We ran BEEF-vdW on BaV6O11 in P63/mmc and found that its site-resolved spin magnetic moment of V is 1.36 μ_B.

When Sr2(VO)3(SeO3)5 in Pnma is calculated with PBE+D3, the site-resolved spin magnetic moment of V is 0.65 μ_B.

When TiAl3-type VPt3 is calculated with HSE06+D3, the site-resolved spin magnetic moment of V is 1.66 μ_B and the site-resolved spin magnetic moment of Pt is 0.25 μ_B. Experimentally, VPt3 (phase not stated) has an ordered moment of 1 μB (for V, 1.7 K, atomically ordered).

When Ru2VSi in Fm-3m is calculated with r²SCAN, the site-resolved spin magnetic moment of V is 0.92 μ_B.

When Magnéli phase V4O7 is calculated with HSE06+D3, the site-resolved spin magnetic moment of V is 1.46 μ_B.

We ran PBE on V6O13 in C2/m and found that its site-resolved spin magnetic moment of V is 0.74 μ_B and its site-resolved spin magnetic moment of O is 0.11 μ_B.

When A15 V3Ga in Pm-3n is calculated with vdW-DF-cx, the site-resolved spin magnetic moment of V is 0.00 μ_B.

We ran PBE0 on C15 ZrV2 and found that its site-resolved spin magnetic moment of V is 1.98 μ_B.

When layered LiVO2 in R-3m is calculated with HSEsol, the site-resolved spin magnetic moment of V is 1.46 μ_B.

When NaV2O4 in C2/c is calculated with revPBE, the site-resolved spin magnetic moment of V is 1.15 μ_B.

When V5Si3 in I4/mcm is calculated with PBE0, the site-resolved spin magnetic moment of V is 0.00 μ_B.

When V5Ge3 in I4/mcm is calculated with B3LYP, the site-resolved spin magnetic moment of V is 1.77 μ_B.

When VMoO5 in P4/n is calculated with vdW-DF3-opt2, the site-resolved spin magnetic moment of V is 0.48 μ_B. Measurements on VMoO5 (P4/n) find an ordered moment of 0.41 μB (for V, 2 K, neutron powder diffraction).

We ran vdW-DF2 on Magnéli phase V5O9 and found that its site-resolved spin magnetic moment of V is 1.29 μ_B.

When VOCl in Pmmn is calculated with BLYP (remark: it relaxed far from the starting structure), the site-resolved spin magnetic moment of V is 1.53 μ_B. Measurements on it find an ordered moment of 1.48 μB (orthorhombic, for V, 4 K).

We ran AM05 on corundum-type V2O3 in R-3c and found that its site-resolved spin magnetic moment of V is 0.80 μ_B. As measured, V2O3 (R-3c) has an ordered moment of 1.2 μB (for V).

We ran rVV10 on V in Im-3m and found that its site-resolved spin magnetic moment of V is 0.00 μ_B.

We ran PBEsol on Heusler Ni2VSn in Fm-3m and found that its site-resolved spin magnetic moment of V is 0.86 μ_B.

We ran PBEsol on C40 VSi2 and found that its site-resolved spin magnetic moment of V is 0.00 μ_B.

We ran r²SCAN on rock-salt VO and found that its site-resolved spin magnetic moment of V is 2.05 μ_B.

When full-Heusler Ru2VGe is calculated with r²SCAN+D3, the site-resolved spin magnetic moment of V is 1.03 μ_B.

We ran r²SCAN+D4 on D022 VNi3 in I4/mmm and found that its site-resolved spin magnetic moment of V is 0.00 μ_B and its site-resolved spin magnetic moment of Ni is 0.00 μ_B.

We ran RPBE on D022 VAl3 in I4/mmm and found that its site-resolved spin magnetic moment of V is 0.00 μ_B.

We ran HSE06 on α′-NaV2O5 and found that its site-resolved spin magnetic moment of V is 0.39 μ_B.